## (001)-oriented Cu₂SiTe₃ surface (#9)
r2SCAN+rVV10 results
remark: may be polar
surface energy: 0.5 J m-2

## NiGeO₃ (#148)
r2SCAN+U results
theoretical min. direct gap: 3.80 eV

## CuGeAsTe (Pmn21)
r2SCAN+rVV10 results
shear elastic modulus: 30 GPa
Young's modulus: 79 GPa

## Ca₅Al₂Bi₆ (#55)
r2SCAN+rVV10 results
formation energy: -0.8 eV per atom

## RbInTe2 (R-3m)
r2SCAN+rVV10 results
crystallographic density Dx: 5.38 g/cc
E_hull (compound itself excluded from the hull): 130 meV per atom
atomization energy per atom: 2.89 eV per atom

## calcium nitride chloride (Ca₂NCl) (#166)
diffusion Monte Carlo on cohesion (with LDA's fixed nodes) results
DMC cohesive energy: 4.23 eV per atom

## Mg4HgSe5 (R3m)
derived from DFT (r2SCAN) results
r²SCAN bandgap before the G₀W₀ correction: 1.24 eV

## K3MgCo2F9 (P4/mmm)
r2SCAN+U results
maximum magnetic moment on an individual atom: 2.62 Bohr magnetons
magnetisation μ0M: 0.00 T
magnetic energy difference ΔE = E_other − EFM (lowest-energy other order): -44 meV per magnetic atom

## Lu₃Ru (#62)
r²SCAN results
shear elastic modulus: 35 GPa
Young's modulus: 91 GPa

## Ca₃Ni₇C₂ (#166), u: 6.0, j: 0.93, double counting: fixed, bands: pbesol, kelvin: 600
PBEsol+DMFT at 600 K with U = 6 eV, J = 0.93 eV and a fixed double counting results
relative DMFT spectral weight of the magnetic ions at the poorer gap edge (taken as 0 for no gap or a gap set by a wide band): 0.00 %

## Rb₂CrF₅ (#62)
HSE06 results
HSE06 bulk modulus: 33 GPa
shear modulus (HSE06): 19 GPa
elastic modulus E at the HSE06 level: 48 GPa

## BaSr4O5 (C2/m)
r2SCAN+rVV10 results
theoretical band gap: 3.4 eV

## (101̄0)-oriented Zr₇Ir₃ surface (#186)
r²SCAN results
workfunction: 3.6 eV

## Th₂NbB₆C₃ (#191)
PBEsol results
formation energy: -0.6 eV per atom

## Si₂BP (#9)
r2SCAN+rVV10 results
bulk modulus: 126 GPa

## Sc₅CS₄ (#87)
r²SCAN results
theoretical band gap: 0.0 eV

## Sr₂Co₄GaSi₃ (#99)
PBEsol results
total magnetic moment per atom: 0.0 Bohr magnetons per atom

## (110)-oriented LiAlTiO₄ surface (#95)
r²SCAN results
surface energy: 1.2 J m-2

## hauerite (manganese disulphide) (#205)
r²SCAN results
total magnetic moment per atom: 0.0 Bohr magnetons per atom

## CaNi₁₂B₆ (#166)
r2SCAN, at 300 K with vibrations results
equilibrium volume at 300 K (r2SCAN + phonons): 10.05 A^3/atom
experimental value: volume = 10.22 Å³/atom (diffraction)

## rhombohedral germanium(II) selenide (#160)
HSE06 results
theoretical min. direct gap: 0.69 eV
experimental value: GeSe (Pnma): smallest direct gap = 1.15 eV (single crystal, room-temperature absorption)

## RuPS (#198)
r2SCAN+rVV10 results
V/N: 15 A^3/atom

## Ba₃Si₆O₁₂N₂ (#147)
r²SCAN results
V/N: 14 A^3/atom

## perovskite calcium hafnium oxide
an optimally tuned hybrid with spin-orbit coupling results
theoretical band gap: 7.0 eV